According to r²SCAN, tetragonal PtMn (P4/mmm, no. 123) (-1.6% uniaxial strain along [001]) has an energy relative to the unstrained cell of 1.428 meV/atom and a uniaxial stress, positive in tension of -1.698 GPa.

At the GGA-PBEsol level, rhombohedral ordered Mg₀.₈Zn₀.₂Te (R3m, no. 160) shows a lowest optical phonon at the zone centre (negative if imaginary) of 23.21 cm⁻¹, a mean electronic relative permittivity of 6.261, a long-wavelength refractive index (mean over directions) of 2.502 and a birefringence (extraordinary less ordinary index) of -0.052.

According to PET-OMAD-S (machine-learned potential), MgO (remark: without LO-TO splitting) has a top optical phonon of 399 cm-1. In experiments on it, the highest zone-centre phonon is 401 cm⁻¹ (rocksalt, powder, IR absorption).

According to PBEsol+DMFT, Lu2PdAg (P4/mmm) (+1% uniaxial strain along [110]) has a largest lasting moment of a d shell in the paramagnet of 0.025 μB, a largest instantaneous moment of a d shell of 0.763 μB and a mass enhancement of the quasiparticles of 1.004.

At the rVV10 level, trigonal HfZr₂S₃Se₃ (P3m1, no. 156) shows a computed band gap of 0.60 eV.

At the HSE level, Sc2CoIn (P4/mmm) (-1.5% biaxial strain in the (100) plane, other dimensions held) (remark: without LO-TO splitting) shows a top optical phonon of 269 cm-1.

According to r2SCAN+D3(BJ), trigonal NbMoSe₃Te (P3m1, no. 156) has a computed band gap of 0.00 eV.

At the r²SCAN level, tetragonal Ir₅Al₄Ge (P4/mmm, no. 123) (-1% uniaxial strain along [110]) shows a volume of 13.6 Å³/atom.

At the r²SCAN level, V4Mo (R-3m) (at 16 GPa) shows a volume of 12.8 Å³/atom.

At the PET-OMAD-S (machine-learned potential) level, GeSi11 (Pmm2) shows a bulk modulus of 86 GPa.

According to GGA-PBEsol, tetragonal SrSiN₂ (I4̄2d, no. 122) has a static permittivity of 14.9.

According to HSE, HfCoZn (Cmcm) (+1.5% uniaxial strain along [100], other dimensions held) has a lowest optical phonon at the zone centre (negative if imaginary) of 113.2 cm⁻¹.

At the r2SCAN+SOC level, tetragonal ordered Sc₀.₇₅Al₀.₂₅N (I4/mmm, no. 139) shows a computed smallest direct gap of 0.749 eV.

According to HISS, In4SbAs3 (Pm-3m) (remark: doubtful: the k-mesh, or the interpolation on it, may be too coarse) has a density of states within about 0.2 eV of the Fermi level of 0.350 states/eV per atom.

At the HSE06+BSE level, SeP2O6F2 (P-3) shows a binding energy of the lowest direct exciton of 1.098 eV, an energy of the lowest bright exciton of 4.185 eV and a refractive index at 589 nm with excitons of 1.933.

According to rVV10, monoclinic Bi₂STeSe (P2/m, no. 10) (remark: without LO-TO splitting) has a top optical phonon of 195 cm-1.